Computed values

InGeS3 (No. 162)
functional: Boltzmann equation in r²SCAN+rVV10
fraction of the phonon thermal conductivity carried by interband tunneling at 300 K (r2SCAN BTE): 3.05 %
ratio of κL in the most conductive direction to that in the least conductive at 300 K (Boltzmann transport, r²SCAN): 3.77
smallest principal value of the lattice thermal conductivity tensor at 300 K from the Boltzmann transport equation with r²SCAN: 1.91 W/m·K
r2SCAN Boltzmann-equation mean phonon linewidth relative to frequency at 300 K: 2.06 %
average lattice thermal conductivity at 300 K from the Boltzmann transport equation with r2SCAN: 5.44 W/m·K
average κ_lat (r2SCAN+vdW, 300 K, grain size 20 nm): 1.7 W/m·K

MgNb2O4 (Pnnm)
functional: r2SCAN
ΔEf: -2.75 eV/atom

Bi2HfTiO7 (No. 74)
functional: r²SCAN with independent particles and HSE06's gap, at long wavelengths
IPA birefringence Δn(0) in the static limit: 0.031
index of refraction n(λ → ∞) at the independent-particle level: 2.44

pyrite-type MgTe2
functional: r²SCAN+rVV10
volume per atom: 29.1 Å³ per atom
experiment: volume = 28.89 Å³/atom (diffraction)

Sr2AuO3 (No. 12)
functional: r²SCAN with independent particles and HSE06's gap, at 589 nm
optical birefringence at λ = 589 nm (provided ħω is below the direct bandgap): 4.028
sub-direct-gap refractive index n(589 nm): 3.99

scheelite-type PbWO4 (No. 88)
functional: r2SCAN
εs: 24.0
experiment: static permittivity = 21.4 (ceramic, microwave frequency)

PdIn (P213)
functional: r²SCAN+rVV10
net magnetization: 0.00 μ_B/atom

Bi2Ti2O7 (No. 227), (210) slab
functional: r2SCAN
remark: perhaps lowered by a distortion
surface formation energy: 0.79 J/m^2

ZnGa3Al2As6 (No. 157), (11-20) slab
functional: r2SCAN
surface formation energy: 0.67 J/m^2

Ca2Mg2AlON3 (No. 186), temperature: 300, grain: 20
functional: Boltzmann equation in PET-MAD, on a structure that the potential relaxed and DFT didn't
κl,avg (grain size 20 nm, 300 K, MLIP-BTE): 3.83 W/m·K

MgSiAs2 (No. 21)
functional: r2SCAN
volume per atom: 23.3 Å³ per atom

Ta2VRe2 (No. 123)
functional: the bands' velocities (r²SCAN, with PBEsol's spin-orbit correction)
r²SCAN intraband plasma frequency with spin-orbit coupling correction, if any: 4.43 eV

W3C (R-3c), (10-14) surface
functional: r2SCAN
surface formation energy: 2.90 J/m^2

Be6SnTe8 (No. 111)
functional: r²SCAN+rVV10
ΔEf: -0.38 eV/atom

CuRhRuO4 (No. 74)
functional: r2SCAN
maximum local magnetic moment: 0.96 μB
Js: 0.30 T
absolute DOS spin polarization at EF: 100 %

CoNi4 (I4/m), transition: Curie
functional: r²SCAN linear response, Monte Carlo
Curie point from linear-response theory: 1312 K

Hf3ZrC4 (R-3m)
functional: r2SCAN
mass per unit volume: 11.08 g/cm^3
energy relative to competing phases: 2 meV/atom
crystal binding energy relative to isolated atoms: 7.97 eV/atom
N(EF): 0.12 per eV per atom

Ga4Al3Ge14P7 (Pmm2)
functional: HSE06
calculated minimum direct band gap: 1.03 eV

ScHO (F-43m)
functional: HSE06
calculated E_gap: 4.33 eV

MoSCl (No. 216), temperature: 300
functional: r²SCAN+rVV10
c-axis lattice thermal conductivity at 300 K from the Boltzmann transport equation with r2SCAN: 7.80 W/m·K

Sn3Ge (No. 115)
functional: r²SCAN+rVV10
calculated E_gap: 0.00 eV

ZnTiMoO6 (No. 60)
functional: r²SCANh
electronic dielectric constant: 5.41
lowest zone-centre optical mode frequency: 45 cm^-1
highest phonon frequency at Γ with the non-analytical term correction: 914 cm^-1

CuAu2O4 (No. 88)
functional: r²SCAN+U
ΔEf: -0.40 eV/atom

ScMn3Co8Si4 (No. 221)
functional: r2SCAN
net magnetization: 1.00 μ_B/atom